## orthorhombic perovskite sodium magnesium hydride
HSE06 results
volume: 11 Å³/atom
experiment: volume 11.38 Å³/atom (diffraction)

## PtSbAs (space group P213)
r2SCANh results
magnetic moment: 0.0 μB/atom